DFT results

Task: estimate the PBE+D3(BJ) result for InTe (indium monotelluride) (space group P63/mmc) (at 2 GPa).
Answer: bulk modulus K 36 GPa
Experiment gives InTe (I4/mcm) a bulk modulus of 28.7 GPa (high-pressure diffraction).